PET-OMat-S (machine-learned potential) run on YbPd2Si (Pnma) finished: V/N = 17.3 A^3/atom; vs experiment: volume = 16.92 Å³/atom (298 K, diffraction)
DFT-r2SCAN run on ZrSnO4 (I4_1/a) finished: V/N = 11.5 A^3/atom
r2SCAN+D3(BJ) run on As3Se2 (C2/m) (remark: doubtful: the cells may differ in a second way, such as a distortion that only some of them made, so their differences needn't come from the stated change) finished: V/N = 21.9 A^3/atom
rev-vdW-DF2 run on ZrHf2Se3S3 (Cm) finished: V/N = 23.6 A^3/atom